DFT results

According to QSGW, SnCa3Te4 (R-3m, No. 166) has a lowest direct quasiparticle bandgap at the QSGW level of 2.35 eV.

At the HSE06 level, AlGaN2 (P3m1, No. 156) shows a computed E_g^dir of 4.24 eV, a computed band gap with SOC of 4.23 eV, a ρ of 4.76 g/cm3 and a decomposition energy ΔE_d (compound minus competing phases) of 8 meV per atom.

According to the Boltzmann equation for a metal (on r2SCAN's electron-phonon coupling, with PBEsol's spin-orbit correction), AuTi2N MAX phase has a conduction-electron mean free path at 300 K calculated with r2SCAN plus any correction for spin-orbit interaction of 6.7 nm, a ρ_ph(300 K) of 35.37 uOhm cm, a 300 K resistivity of 8-nm-wide square nanowires from r2SCAN, corrected for spin-orbit interaction where applicable of 42.5 uOhm cm, an electron Drude lifetime τ_D at T = 300 K from r2SCAN, with spin–orbit correction if any of 16.4 fs, a ρ_max/ρ_min over directions (r2SCAN, SOC-corrected where applicable) of 2.32 and a phonon-limited resistivity at 300 K along the most conductive direction (r2SCAN, with any spin-orbit correction) of 28.66 uOhm cm.

According to r2SCAN, OsZrSb (F-43m, No. 216) has a ΔE_f of -0.47 eV atom⁻¹.

According to r2SCAN, Sc5N4F (I4/m, No. 87) has an incompressibility of 178 GPa.

At the r2SCAN, from the optical spectrum level, In2Au3Lu (P-3m1, No. 164) shows a free-carrier plasma frequency ω_p of 5.75 eV.

At the r2SCAN level, the (211) surface of MgNb2O6 (P42/mnm) shows a specific surface energy of 1.18 J/m2.

According to r2SCAN, Au4Sb3 (R-3m, No. 166) has a root-mean-square band velocity at E_F of 11.12 10⁵ m/s, an ω_p (E ∥ a) of 8.33 eV, a b-axis plasma frequency of 8.33 eV and a Drude plasma frequency for E ∥ c of 7.43 eV.

According to r2SCAN+U, Mo7Nd7O30 (R-3, No. 148) has a shear modulus of elasticity of 61 GPa and an elastic modulus of 159 GPa.

According to r2SCAN+U, NaCuO2 (C2/m) (temperature: 300) has a r2SCAN+U Boltzmann-transport lattice thermal conductivity κ_l along the highest-κ direction at 300 K of 41.05 W/(m K), a r2SCAN+U BTE mean phonon thermal conductivity at 300 K neglecting phonon-isotope scattering of 19.11 W/(m K), a 4-phonon to total scattering rate ratio τ_4ph⁻¹/τ_tot⁻¹ for heat-carrying modes (phonon BTE, r2SCAN+U, 300 K) of 13.9 %, a MFP above which phonons contribute half of κ_L at 300 K from the Boltzmann transport equation with r²SCAN+U of 25.7 nm, a κ_L along a at 300 K (BTE, r2SCAN+U) of 6.31 W/(m K) and a r2SCAN+U phonon thermal conductivity in the b direction at 300 K from the Boltzmann transport equation of 41.05 W/(m K).

At the r2SCAN level, FeN (iron mononitride) (Fm-3m, No. 225) shows a shear modulus of elasticity of 117 GPa and an elastic modulus of 299 GPa.

According to r2SCAN, Al6ScN7 (P63, No. 173) has a shear modulus of elasticity of 111 GPa and an elastic modulus of 280 GPa.

At the HSE06 level, As2S3 (P63cm) shows a computed E_gap of 2.33 eV. Experiment gives As2S3 (monoclinic, P21/c) a band gap of 2.5 eV.

According to r2SCAN+rVV10, galena (lead sulfide) (Fm-3m, No. 225) has an incompressibility of 61 GPa. Experiment gives it a bulk modulus of 59.33 GPa (rock salt, single crystal, from stiffness constants).

At the r2SCAN with independent particles and HSE06's gap, at long wavelengths level, Cu4Lu2O5 (P21/m, No. 11) shows a long-wavelength birefringence in the independent-particle approximation of 0.073 and a long-wavelength refractive index (IPA) of 2.22.

At the r2SCAN+rVV10 level, the (10-13) surface of CaSn(OH)2S2 (P-3m1) shows a specific surface energy of 0.50 J/m2.

At the r2SCAN+U level, Cu2MnTi2O8 (C2) shows an incompressibility of 145 GPa.

According to r2SCAN+rVV10, Bi2InNaK2 (Ibam, No. 72) has an incompressibility of 19 GPa.

At the r2SCAN+rVV10 level, Bi4As2Se3 (P-3m1, No. 164) (remark: without spin-orbit coupling) shows a computed E_gap of 0.49 eV.

According to linear response in r2SCAN, PdBi2 (I4/mmm) has an electron-phonon coupling strength of 1.25. In the lab, PdBi2 (alpha, monoclinic centrosymmetric, C2/m) shows an electron–phonon coupling constant of 0.54 (single crystal, by McMillan's formula, heat capacity with McMillan analysis).

At the r2SCAN+D4 level, Ga3AlTeSe3 (P3m1) shows a ρ of 4.75 g/cm3.

At the r2SCAN level, Sn2As5 (C2/m, No. 12) (temperature: 300) shows a κ_L along the highest-κ direction at 300 K (r2SCAN, BTE) of 17.13 W/(m K), an average lattice thermal conductivity κ_L at 300 K without isotope scattering (Boltzmann transport equation, r2SCAN) of 7.79 W/(m K), a 4ph scattering rate Γ_4ph normalised by the total rate for heat-carrying modes at 300 K (BTE with r2SCAN force constants) of 9.6 %, a phonon mean free path at 50% cumulative lattice thermal conductivity at 300 K (BTE, r2SCAN) of 48.2 nm, a lattice thermal conductivity κ_a at 300 K from r2SCAN BTE calculations of 3.54 W/(m K) and a b-axis κ_l at T = 300 K obtained by solving the BTE with the r²SCAN functional of 17.13 W/(m K).

According to r2SCAN, Zr4BN (Imma) has a computed E_gap of 0.00 eV.

At the r2SCAN level, the (118) surface of Ta3Tc (P4/nmm) shows a WF of 3.82 eV.